PBE predicts that Ru2GeSi in P21 has a calculated band-gap energy of 0.2 eV. When RuSi0.5Ge0.5 (alloy, P213) is measured, the band gap is 0.2 eV (electrical transport).